| Compound | Space group | Case | experiment | Functional | Remark | Theoretical energy band gap [eV] |
|---|---|---|---|---|---|---|
| Ga3SbB2N6 | P3m1 | - | - | vdW-DF-C09 | - | 0.00 |
| Cu3BaO4 | Cmmm, No. 65 | [100]–[001] shear strain: +1.2% | - | DFT-LDA | - | 0.00 |
| AgCuCl2 | P3m1 | +2.4% biaxial strain in the (0001) plane | - | HSE06 hybrid DFT | - | 2.09 |
| Sn4Ag3Au2Co3 | P2/m, No. 10 | - | - | DFT (PBE) | - | 0.00 |
| ZnMgGe2O6 | R3, No. 146 | constrained to the MgZnSn2O6 lattice | - | HSE06 hybrid DFT | - | 3.47 |
| TiWNbS6 | - | 2D sheet | - | DFT (PBE) | - | 0.00 |
| Al2PAs | R3m, No. 160 | under biaxial strain of +3% in the (0001) plane | - | GW (G0W0@PBE) | - | 1.96 |
| Hf2CaBaO6 | Fm-3m, No. 225 | constrained to the BaCaTi2O6 lattice | - | rSCAN | - | 4.48 |
| CdZn3Mg2O6 | Cm, No. 8 | -3% [010] uniaxial strain | - | vdW-DF-cx | - | 1.21 |
| YSi2TaO8 | I-4m2, No. 119 | -2% [100] uniaxial strain | - | HSE06@PBE | - | 5.38 |
| moissanite-6H (silicon carbide) | - | +2% biaxial strain in (10-10), no Poisson relaxation | unstrained SiC (6H, P63mc): band gap 3.03 eV | GFN1-xTB (tight binding) | - | 2.16 |
| TiMoGeSi3 | Amm2 | - | - | WC | - | 0.00 |
| Mg4Te3Se | P-43m | - | - | HSE06+D3(BJ) | - | 3.05 |
| GeInSbTe4 | - | 2D sheet | - | DFT (PBEsol) | - | 0.00 |
| Al2GeSiO7 | Cm, No. 8 | under biaxial strain of -0.75% in the (001) plane | - | HSE06@PBE | - | 5.60 |
| PbSiC2 | P3m1, No. 156 | - | - | HSE06@PBE | - | 1.37 |
| Ru4GeSi3 | R3, No. 146 | +2.4% [0001] uniaxial strain | - | DFT-LDA | doubtful: the gap is so narrow that the bands may be crossed or inverted | 0.12 |
| Ti2ZrBa3O9 | Cmm2, No. 35 | external pressure of 7.5 GPa | - | PW91 | - | 2.16 |
| Hg7SeSTe5 | Cm | - | - | SCAN | - | 0.00 |
| GeBi2In2Te7 | P-3m1, No. 164 | - | - | LDA (VWN) | - | 0.00 |
| LiAsF6 | R-3 | - | - | r2SCAN+rVV10+SOC | - | 6.55 |
| NiCoMo2Si8 | P2/m, No. 10 | - | - | DFT (PBE) | - | 0.00 |
| LaYGeI2 | R3m | - | - | GW (G0W0@PBE) | - | 0.55 |
| TiZrBa2Se6 | Pmm2, No. 25 | external pressure of 1.5 GPa | - | DFT-LDA | - | 0.00 |
| Sn3Si | P3m1, No. 156 | - | - | HSE03 | doubtful: the step to a band edge, which was taken from another method's bands, may not hold here | 0.18 |
| Ruddlesden-Popper barium orthostannate | I4/mmm, No. 139 | under biaxial strain of -3% in the (110) plane | - | DFT (PBE) | - | 3.09 |
| HfNBr | Pmmn | at 6 GPa | - | PBE0@PBE | - | 3.95 |
| Si2GeN4 | P1, No. 1 | +1% [010] uniaxial strain | - | r2SCAN meta-GGA | - | 4.27 |
| GeGa2Se2Te2 | I-4m2, No. 119 | constrained to the GeSc2Se2Te2 lattice | - | DFT-LDA | - | 0.00 |
| B2 CuPd | - | external pressure of 3 GPa | CuPd (Pm-3m) at ambient pressure: band gap 0 eV (metallic, no gap) | revPBE | - | 0.00 |
| InBiSnTe4 | R3m, No. 160 | - | - | rev-vdW-DF2 | - | 0.00 |
| IrNi2Si6 | P-3m1 | - | - | SCAN | - | 0.00 |